AlB2N3 (#8), 2 GPa by optB86b-vdW → average electron effective mass 0.90 mₑ
TlGaTeSe (#127) by PBE → average electron effective mass 0.40 mₑ
WMoS2Se2 (#8), ε_[010] = +1.6%, uniaxial by LDA → calculated minimum direct energy gap 1.288 eV [measured: WMoS2Se2 (alloy, P63/mmc): optical gap = 1.74 eV (nanostructure, UV-Vis absorbance)]
TiTa3Mo4 (#35), biaxial ε∥ = -0.5%, (010) plane by r2SCAN → longest Mo–neighbour distance in the first coordination sphere 3.242 angstrom, strain perpendicular to the (010) plane 0.554 %
elemental sulfur (#154), +1.5% biaxial strain in (0001), no Poisson relaxation by PBEsol+D3 (remark: without LO-TO splitting) → ω_max(Γ) 489 1/cm [measured: unstrained S (Fddd): highest zone-centre phonon = 476.8 cm⁻¹ (vibrational spectroscopy below 20 K)]
hafnium titanate (#12), biaxial ε∥ = +2.4%, (001) plane by MACE-MPA-0 (machine-learned potential) → E(ε) − E(0) 10.56 meV/atom, mean biaxial stress (tension positive) 5.269 GPa
CdSnSTe (#156) by PBEsol → harmonic average of the effective mass of holes over crystal directions 0.356 mₑ
PbZnTe2 (#140) by PET-OMAD-S (machine-learned potential) (remark: doubtful) → ΔEf 0.1 eV per atom
Ga3P2Sb (P3m1) by PBEsol → θD^el 341.4 K
Ga2Al3P4As (R3m) by PET-OMAD-S (machine-learned potential) (remark: without LO-TO splitting) → ω_max(Γ) 448 1/cm
AlB2-type titanium diboride by LAK → DOS within ~0.2 eV of EF 0.140 states/eV per atom
CaCdCl4, 2D form, uniaxial ΔL/L0 = +1.5% along the in-plane direction orthogonal to a shortest lattice vector by HSE06 → calculated band gap Eg 5.5 eV